DFT results

## Li6CS (space group P-6m2), +1.5% (0001) biaxial strain
PBEsol results
remark: doubtful
a-axis length: 4.030 Å
unit-cell parameter c: 7.161 Å
mean nearest-neighbour distance: 2.181 Å
shortest C nearest-neighbour distance: 2.068 Å
d_max from C to its first coordination shell: 2.559 Å

## ScNbO4 (space group P-4m2), at 3 GPa
PET-OMat-S (machine-learned potential) results
minimum optical phonon frequency ω_min at the Γ point (imaginary modes negative): -126.2 cm-1

## HZO (space group Cmmm), uniaxially strained by +2% along [001]
PBE results
remark: without LO-TO splitting
highest Γ-point phonon frequency: 760 cm-1

## Sn4Ag2HfCa (space group P4/mmm), uniaxially strained by -0.5% along [110]
PET-OMat-S (machine-learned potential) results
mean atomic volume: 23.1 Å³ per atom

## Ba2LaCu3O7 (space group Pmmm), +2% biaxial strain in the (001) plane
r2SCAN results
d_max from La to its first coordination shell: 2.537 Å
ε_zz (z normal to the (001) plane): -1.542 %

## Mg4GeSiO8 (space group I-4)
PBEsol results
electron effective mass m*: 0.38 m₀

## ZrNb3Mo2N6 (space group P3m1)
PBEsol results
N(E) within ~0.4 eV of E_F: 0.374 states/eV per atom

## Al15Pm4Gd (space group R-3m)
PBE+U results
mean atomic volume: 20.3 Å³ per atom

## Ni2FeTe4 (space group Fd-3m)
MACE-MPA-0 (machine-learned potential) results
formation enthalpy: -0.15 eV atom⁻¹

## YBiV2O8 (space group I-4m2), +3% biaxial strain in the (110) plane
PBEsol results
calculated electronic band gap: 2.68 eV
lab value: unstrained Bi0.5Y0.5VO4 (alloy, I41/amd): band gap = 2.7 eV (diffuse reflectance onset)

## SnGeS3Se (space group P1), -1.5% biaxial strain in the (001) plane
LDA results
strain energy: 0.478 meV atom⁻¹
mean in-plane stress (negative in compression): -0.225 GPa

## ZrHfN (space group Cmmm), uniaxially strained by -1% along [010]
PET-OMat-S (machine-learned potential) results
remark: without LO-TO splitting
highest Γ-point phonon frequency: 503 cm-1